Computed values

r2SCAN+rVV10 run on Sc2SrTe4 (Pnma, #62) finished: atomic volume = 30.6 A^3/atom
DFT-PBEsol run on L12 Pd3Y (Pm-3m, #221) finished: atomic volume = 16.7 A^3/atom [observed: volume 16.83 Å³/atom (diffraction)]
r2SCAN+rVV10 run on MnAsS3 (C2/m, #12) finished: atomic volume = 21.4 A^3/atom
DFT-r2SCAN run on ordered Gd3Ta0.75Nb0.25O7 (C2/m, #12) finished: atomic volume = 13.5 A^3/atom